DFT results

Compound	Space group	Functional	Theoretical band gap [eV]	expt.
LiBeP	P63/mmc, hexagonal	HSE	2.17	-
GaSbCl	P-3m1, trigonal	HSE	0.97	-
Ag3TeI	Cc, monoclinic	HSE	1.34	-
zincblende SrTe	-	HSE	3.56	SrTe (Fm-3m): smallest direct gap = 3.6 eV (optical spectroscopy)